Computed values

[PBE+D3(BJ)] Sn2S3Te (space group P3m1, trigonal): a = 3.743 angstrom, c = 12.08 angstrom
[DFT (PBEsol)] CdZnS2 (cadmium zinc sulfide) (space group P3m1, trigonal): formation enthalpy = -0.70 eV atom⁻¹
[DFT (PBE)] Ni3Fe (space group I4/mmm), (100) surface, 7.1 Å film: DOS within ~0.2 eV of E_F = 1.139 states/eV per atom, electron spin polarization in an energy window around E_F = -71.54 %, largest local magnetic moment (spin contribution) = 3.039 Bohr magnetons
[DFT (LDA)] Mg2CdZn2Te5 (magnesium cadmium zinc telluride) (space group Imm2, orthorhombic), (010)-oriented surface, film thickness 6.7 Å (remark: doubtful: it includes the strain energy of another functional's geometry): surface energy σ = 0.46 J m⁻²
[DFT (PBEsol)] NiPdGeSi (space group Pm, monoclinic), Pb_Ge center (next to 2 Ge, 2 Ni and 4 Pd), 1/8 substitution: a = 5.521 angstrom, unit-cell edge length b = 3.391 angstrom, c = 6.046 angstrom, average of the 8 shortest interatomic distances from the doping site = 2.738 angstrom, atomic volume change ΔΩ/Ω_0 = 2.449 %
[PBE+D3(BJ)] 1T-SnSe2 (space group P-3m1, trigonal): calculated bandgap = 0.30 eV; vs measured: optical gap 1.21 eV (300 K, piezoreflectance)
[DFT (PBEsol)] RuCo3Ni2 (space group P3m1): a = 2.526 angstrom, c = 11.95 angstrom, density = 9.935 g/cm3, mean nearest-neighbour distance = 2.443 angstrom, shortest interatomic distance = 2.420 angstrom
[DFT (PBE)] SrBr2 (strontium bromide) (space group Pnma, orthorhombic), neutral V_Br center (3-fold site), 24-atom host supercell, Br-rich regime: formation enthalpy = 4.07 eV
[revPBE] IrCo2 intermetallic (space group Immm, orthorhombic) (remark: doubtful): DOS within ~0.2 eV of E_F = 1.463 states/eV per atom, mean Fermi velocity ⟨v_F⟩ = 2.754 10⁵ m/s
[DFT (PBEsol)] B2 MnNi(110) surface (space group Pm-3m, cubic), film thickness 10.1 Å: surface energy σ = 2.05 J m⁻²
[PET-OMAD-S (machine-learned potential)] Y2ScAl2In3N8 (space group Cmm2) (remark: doubtful: the cell and its end members may not have kept one structure): formation energy referenced to the Cmm2 phases of Y2Sc3In3N8 and Y2Al3In3N8 = 113.2 meV per atom
[PET-OMat-S (machine-learned potential)] A15 Mo3Si (space group Pm-3n), Ga substituting for Si, 1 in 8: energy of substitution = 0.68 eV